Computed values

monoclinic calcium orthosilicate in P2₁/c, No. 14 was studied in a learned potential, harmonic, on a structure that the potential relaxed and DFT didn't, where its wavenumber of the lowest-lying q = 0 optical phonon computed with an ML potential (negative for an unstable mode) equals 12 1/cm, its MLIP highest zone-center phonon frequency without the non-analytical correction equals 1073 1/cm, its lowest cell-doubling zone-boundary phonon frequency (MLIP, imaginary modes shown as negative) equals 32 1/cm, its wavenumber of the largest imaginary mode from a machine-learned force field (written as negative, 0 if absent) equals 0 1/cm, its upper limit of the phonon spectrum predicted by an ML potential equals 1090 1/cm and its average phonon frequency from a machine-learning interatomic potential equals 413 1/cm. orthorhombic BaSrCdTe₃ in Pnma, No. 62 was studied in r2SCAN+rVV10, where its magnetic moment equals 0.00 μB per atom. Within r2SCAN+rVV10, a (112)-oriented surface of tetragonal Ba₅Si₃ in I4/mcm, No. 140 (alternate slab termination) is found to have a surface energy per unit area of 0.60 J/m². Within band-to-band tunnelling in the simulated diode, from HSE06-matched PBE bands, an Al₃GaAs₄ region 0.6 µm thick with a doping level of 1 × 10¹⁵ cm⁻³ (remark: an upper limit) is found to have a log₁₀ tunnelling current density at breakdown of -20 A/cm². Within r2SCAN, Y2NiGa in Amm2 is found to have a mass density of 5.78 g/cm3, an energy relative to competing phases of 55 meV per atom, a cohesive energy (E_coh) of 4.45 eV per atom and an electronic density of states at the Fermi level N(EF) of 0.76 per eV per atom. A (101̄0)-oriented surface of YAH (yttrium monoaluminate) was studied in r2SCAN, where its E_vac − E_VBM equals 5.51 eV. Within r2SCAN, BaSrTi2O6 in Fm-3m is found to have a formation energy of -3.42 eV per atom. LiRuSn2 in Fm-3m was studied in r2SCAN, where its mass density equals 8.35 g/cm3, its energy relative to competing phases equals 84 meV per atom, its cohesive energy (E_coh) equals 3.77 eV per atom and its electronic density of states at the Fermi level N(EF) equals 0.39 per eV per atom. TiTeSe in P3m1 was studied in mBJ, where its computed TB-mBJ bandgap equals 0.00 eV. Within r2SCAN, tetragonal LiLaSb in I4/mmm, No. 139 is found to have a formation energy of -1.03 eV per atom. orthorhombic BaCoN in Cmcm, No. 63 was studied in r2SCAN+rVV10, where its max. atomic moment equals 1.52 μ_B, its spontaneous magnetization equals 0.00 T, its modulus of the electron spin polarization P(EF) equals 0.0 % and its magnetic energy difference ΔE = E_other − EFM (lowest-energy other order) equals -5 meV per magnetic atom. The (10-11) surface of Th5Sn4 in P63/mcm was studied in PBE, where its surface energy per unit area equals 1.19 J/m². Within r2SCAN+rVV10, Po in Pm-3m is found to have a formation energy of 0.00 eV per atom. Zn-doped InP (1.2×10¹⁵ cm⁻³) under +0.52% strain was studied in effective-mass theory with HSE06 parameters and dopant level, in ionisation statistics, where its dopant freeze-out temperature equals 71.9 K. Within r2SCAN, tetragonal calcium nickel nitride in P4₂/mmc, No. 131 is found to have an atomic volume of 14.6 Å³/atom. As measured, it has a volume of 14.98 Å³/atom (diffraction). ErFe4Ge2 in Pnnm was studied in r2SCAN (remark: 4f moments left out), where its magnetic moment equals 1.39 μB per atom. Within PBEsol, rhombohedral Er₂NiBi₂ in R3m, No. 160 (remark: 4f moments left out) is found to have a magnetic moment of 0.00 μB per atom. Within PBE, the (103) surface of SrPd2P2 in I4/mmm is found to have a surface energy per unit area of 0.64 J/m². the Te–Ga pair in 4 µm thick Si doped to 1 × 10¹⁵ cm⁻³ was studied in PBE plus HSE06's difference at one k-point, with HSE06 band edges, where its position of the first defect level above the top of the valence band equals 1.00 eV and its depth of the last level below the conduction band edge equals 0.154 eV. Within r2SCAN, trigonal RbInW₂O₈ in P3̄m1, No. 164 is found to have a magnetic moment of 0.00 μB per atom. Within r2SCAN, monoclinic Er₂FeSi₂ in C2/m, No. 12 is found to have an atomic volume of 18.7 Å³/atom. Experiment gives it a volume of 18.53 Å³/atom (diffraction). Within r2SCAN, rhombohedral RbBiSc₂O₆ in R3̄, No. 148 is found to have a formation energy of -2.48 eV per atom. Within r2SCAN, Ca₂GdTaO₆ double perovskite (remark: the magnetic order is undecided) is found to have a max. atomic moment of 6.84 μ_B, a spontaneous magnetization of 0.61 T and a magnetic energy difference ΔE = E_other − EFM (lowest-energy other order) of 0.0 meV per magnetic atom. Th2Rh2Pb in Cmmm was studied in r2SCAN, where its formation energy equals -0.87 eV per atom.